Simulation summary

Compound; Space group; Case; Functional; Remark; Result; experiment
ordered Ga0.5Al0.5P0.25As0.75; Amm2; cell parameters taken from Ga2Al2PSb3; PBEsol; doubtful: the gap is so narrow that the bands may be crossed or inverted; theoretical direct band gap 0.069 eV; -
NiK2Sr2O2S2; I4/mmm; cell parameters taken from Sr2K2NiO2Se2; r2SCAN; -; "average nearest-neighbor distance 2.631 angstrom; ⟨d⟩ from the S site to its 9 NNs 3.203 angstrom"; -
V2ScLuO8; I-4; -; mTASK; -; directional harmonic mean hole mass ⟨1/mh*⟩⁻¹ 2.228 m_0; -
Cu2MgSiS4; I-42m; +2.25% biaxial strain parallel to (001), zero out-of-plane strain; HSE06; -; theoretical direct band gap 2.748 eV; unstrained Cu2MgSiS4 (Pmn21): optical gap 3.2 eV (at an unstated temperature, by diffuse reflectance)
Ba2CuAuO4; P4/mmm; -3% biaxial strain in the (100) plane; PBEsol+DMFT; -; "largest long-lived d-shell local moment in the paramagnetic state 0.027 Bohr magnetons; largest instantaneous d-shell magnetic moment 0.510 Bohr magnetons; quasiparticle mass enhancement factor m*/mb 1.002"; -
PbIn; P4/mmm; cell parameters taken from InSn; AM05; -; "average DOS within approximately ±0.2 eV of the Fermi level 0.464 states/eV per atom; Fermi velocity averaged over the Fermi surface 11.87 10⁵ m/s"; -
ordered GeS0.5Se0.5Te; C2; -; PBEsol; -; bulk elastic modulus 20 GPa; -
CdZnMgSSe2; Cc; -; PET-OMat-S+D3(BJ) (machine-learned potential); -; mean atomic volume 24.4 A^3/atom; -
CsTiO6I; P312; -3% biaxial strain in the (0001) plane; r2SCAN; -; εs 9.3; -
hcp Fe; P63/mmc; +0.75% (11-20) biaxial strain; r2SCAN-L; -; mean atomic volume 10.1 A^3/atom; unstrained Fe (Im-3m): volume 11.73 Å³/atom (diffraction)
ordered EuSe0.25Te0.75; R-3m; -; r2SCAN; doubtful: the average over energy may be far from the value at the Fermi level itself, and can even change the other way; average DOS within approximately ±0.2 eV of the Fermi level 1.386 states/eV per atom; -
Ta2BiInO8; P-1; -1.6% (001) biaxial strain; HSE06; -; mean atomic volume 12.5 A^3/atom; -
Ag3Pt5; R-3m; -; EAM (force field); -; "elastic stiffness constant C44 54.13 GPa; Poisson's ratio (Voigt–Reuss–Hill average) 0.376; aggregate compressional wave velocity VP 4.214 km/s; aggregate shear-wave velocity VS 1.878 km/s; θD from the mean sound velocity 255.1 K"; -
Ni3Ta4; P6/mmm; -; HSEsol+SOC; -; average DOS within approximately ±0.2 eV of the Fermi level 0.622 states/eV per atom; -
SrGe; P21/m; -; r2SCAN; -; mean atomic volume 28.8 A^3/atom; SrGe (Cmcm): volume 28.46 Å³/atom (diffraction)
ZnIrBa2N; P4/mmm; +2% [110] uniaxial strain, lateral dimensions fixed; MACE-MPA-0 (machine-learned potential); -; "elastic strain energy 1.362 meV/atom; uniaxial stress (tension positive) 0.807 GPa"; -